Calculated properties

## Li4GeO4 (space group Cmcm)
r2SCAN, at 300 K with vibrations results
volume at 300 K with vibrations by r2SCAN: 9.74 Å³ per atom
measured: volume = 9.60 Å³/atom (diffraction)

## Y-123 (Cu₃YBa₂O₇)
r2SCAN, at 300 K with vibrations results
volume at 300 K with vibrations by r2SCAN: 13.44 Å³ per atom
measured: volume = 13.33 Å³/atom (diffraction)

## tantalum cobalt boride (Ta₂Co₆B) (space group Fm3̄m, cubic)
r2SCAN, at 300 K with vibrations results
volume at 300 K with vibrations by r2SCAN: 11.23 Å³ per atom

## Be2SnSiP4 (space group I-4)
r2SCAN, at 300 K with vibrations results
volume at 300 K with vibrations by r2SCAN: 18.40 Å³ per atom

## Na-Sr-Cu compound NaSrCu (space group Cmcm, orthorhombic)
r2SCAN, at 300 K with vibrations results
volume at 300 K with vibrations by r2SCAN: 33.07 Å³ per atom

## lanthanum gallium silicide (La₂Ga₂Si₃) (space group C2/m, monoclinic)
r2SCAN, at 300 K with vibrations results
volume at 300 K with vibrations by r2SCAN: 23.17 Å³ per atom

## calcium hafnium oxide (Ca₂HfO₄) (space group Pbam, orthorhombic)
r2SCAN, at 300 K with vibrations results
volume at 300 K with vibrations by r2SCAN: 13.27 Å³ per atom

## tetragonal Fe2B (space group I4/mcm)
r2SCAN, at 300 K with vibrations results
volume at 300 K with vibrations by r2SCAN: 9.26 Å³ per atom
measured: volume = 9.24 Å³/atom (diffraction)

## barium gadolinium oxide (BaGd₂O₄) (space group Pnma, orthorhombic)
r2SCAN, at 300 K with vibrations results
volume at 300 K with vibrations by r2SCAN: 16.34 Å³ per atom

## niobium chromium silicide (Nb₄CrSi₃) (space group I4/mcm, tetragonal)
r2SCAN, at 300 K with vibrations results
volume at 300 K with vibrations by r2SCAN: 15.43 Å³ per atom

## scandium titanium sulfide (ScTi₄S₈) (space group R3̄m, rhombohedral)
r2SCAN, at 300 K with vibrations results
volume at 300 K with vibrations by r2SCAN: 19.23 Å³ per atom

## erbium manganese silicide (ErMn₂Si₂) (space group I4/mmm, tetragonal)
r2SCAN, at 300 K with vibrations results
volume at 300 K with vibrations by r2SCAN: 15.66 Å³ per atom